DFT results

PET-OMat-S (machine-learned potential) gives Be1 Cd1 S1 Se1 (P3m1) an elastic constant C44 of 22.58 GPa, a Poisson's ratio (Hill average) of 0.304, a longitudinal speed of sound in a polycrystal of 4.595 km/s, a transverse speed of sound in a polycrystal of 2.440 km/s and an elastic Debye temperature of 291.8 K.
PET-OMAD-S (machine-learned potential) predicts that Cd1 S2 Zn1 (P-4m2) has an elastic constant C44 of 34.16 GPa, a Poisson's ratio (Hill average) of 0.338, a longitudinal speed of sound in a polycrystal of 4.659 km/s, a transverse speed of sound in a polycrystal of 2.304 km/s and an elastic Debye temperature of 275.4 K.
PET-OMAD-S (machine-learned potential) predicts that alpha-quartz SiO2 (P3221) has an elastic constant C44 of 53.47 GPa, a Poisson's ratio (Hill average) of 0.074, a longitudinal speed of sound in a polycrystal of 5.859 km/s, a transverse speed of sound in a polycrystal of 3.974 km/s and an elastic Debye temperature of 550.4 K. In experiments on it, the C44 is 58.2 GPa (experiment quoted from Kushibiki et al.), the Poisson's ratio is 0.08 (quartz), the longitudinal speed of sound is 5970 m/s (quartz, mean over crystal orientations), the transverse speed of sound is 3.94 km/s (α-quartz) and the Debye temperature is 572 K (α, calorimetric, from low-temperature specific heat).
PET-OMAD-S (machine-learned potential) gives Ca1 Ga1 Ge1 H1 (P3m1) an elastic constant C44 of 33.57 GPa, a Poisson's ratio (Hill average) of 0.244, a longitudinal speed of sound in a polycrystal of 4.681 km/s, a transverse speed of sound in a polycrystal of 2.724 km/s and an elastic Debye temperature of 350.4 K.
GGA-PBE predicts that zinc blende beryllium selenide (F-43m) has an elastic constant C44 of 65.89 GPa, a Poisson's ratio (Hill average) of 0.214, a longitudinal speed of sound in a polycrystal of 5.907 km/s, a transverse speed of sound in a polycrystal of 3.562 km/s and an elastic Debye temperature of 452.9 K.
MACE-MPA-0 (machine-learned potential) gives Ni3AgIn2 (P-6m2) an elastic constant C44 of 29.57 GPa, a Poisson's ratio (Hill average) of 0.305, a longitudinal speed of sound in a polycrystal of 4.200 km/s, a transverse speed of sound in a polycrystal of 2.224 km/s and an elastic Debye temperature of 286.6 K.
GGA-PBEsol predicts that L12 LiAl3 has an elastic constant C44 of 42.79 GPa, a Poisson's ratio (Hill average) of 0.234, a longitudinal speed of sound in a polycrystal of 7.425 km/s, a transverse speed of sound in a polycrystal of 4.378 km/s and an elastic Debye temperature of 573.0 K.
MACE-MPA-0 (machine-learned potential) predicts that Mo3 N4 Nb1 (P-6m2) has an elastic constant C44 of 177.3 GPa, a Poisson's ratio (Hill average) of 0.288, a longitudinal speed of sound in a polycrystal of 8.590 km/s, a transverse speed of sound in a polycrystal of 4.689 km/s and an elastic Debye temperature of 716.9 K.